Calculated properties

With HSE06 hybrid DFT, we obtain for LaIrGa₃ in I4mm a cell volume per atom of 20 Å³ per atom.

Calculations on arsenic in Cmce with r2SCAN+D3(BJ) yield a cell volume per atom of 23 Å³ per atom. Measurements on it find a volume of 22.13 Å³/atom (diffraction).

Calculations on Ge2SiN4 in Imma (-0.75% biaxial strain in the (001) plane) with r2SCAN meta-GGA yield a cell volume per atom of 9 Å³ per atom.

Calculations on Ga₄NP₂As in Pmm2 with HSE06 hybrid DFT yield a cell volume per atom of 18 Å³ per atom.

With mBEEF, we obtain for GeSi₃ in P3m1 a cell volume per atom of 20 Å³ per atom.

With DFT (PBEsol), we obtain for cadmium telluride in P6₃/mmc a cell volume per atom of 27 Å³ per atom. Experimentally, CdTe (F-43m) has a volume of 34.01 Å³/atom (diffraction).

Calculations on YIrCoSi₂ in I4̄m2 with AM05 yield a cell volume per atom of 15 Å³ per atom.

With DFT-LDA, we obtain for Nb₃VP₄ in P3m1 a cell volume per atom of 15 Å³ per atom.

Calculations on MgBe2Zn2Se5 in R3m with PBEsol+D3(BJ) yield a cell volume per atom of 20 Å³ per atom.

Calculations on LiCuHfBr₆ in R3 with r2SCAN+D3(BJ)-ATM yield a cell volume per atom of 27 Å³ per atom.

Calculations on Al₄BSb₅ in R3m with r2SCAN meta-GGA yield a cell volume per atom of 27 Å³ per atom.

Calculations on vanadium phosphide in P6̄m2 with r2SCAN meta-GGA yield a cell volume per atom of 13 Å³ per atom. Experimentally, VP (P63/mmc) has a volume of 13.62 Å³/atom (diffraction).

Calculations on Ti₂AlC MAX phase with PET-OMat-S (machine-learned potential) yield a cell volume per atom of 14 Å³ per atom.

Calculations on NbMoPt₆ in P6̄m2 with HSE06 hybrid DFT yield a cell volume per atom of 15 Å³ per atom.

With HSE06 hybrid DFT, we obtain for CsOsF6 in R-3 (+1.5% uniaxial strain along [1-100]) (remark: doubtful: two programs disagree under PBEsol) a cell volume per atom of 20 Å³ per atom.

With DFT (PBEsol), we obtain for Mg₅ZnO₆ in R32 (+1% isotropic strain within the (0001) plane) a cell volume per atom of 11 Å³ per atom.